Calculated properties

We ran LAK on LiMoNaO$_{4}$ (I$\bar{4}$) and found that its effective mass of electrons is 2.18 m0.
Measurements on Ca3V2O8 (R3c) find an optical gap of 3.5 eV (fundamental absorption boundary, optical absorption). When tricalcium divanadate (Ca$_{3}$V$_{2}$O$_{8}$) (C2/m) is calculated with DFT-HSE06, the computed lowest direct band-gap energy E$_{dir}$ is 5.223 eV.
When Al$_{4}$CoGd$_{2}$Ge$_{2}$ (I4/mmm) is calculated with MACE-MPA-0 (machine-learned potential), the formation energy is -0.7 eV atom⁻¹.
When HgF2 (Fm-3m) is measured, the bulk modulus is 94.4 GPa (powder, high-pressure X-ray diffraction). When HgF2 (Pnma) is calculated with PET-MAD-S 1.6+D3(BJ) (machine-learned potential), the bulk modulus is 80 GPa.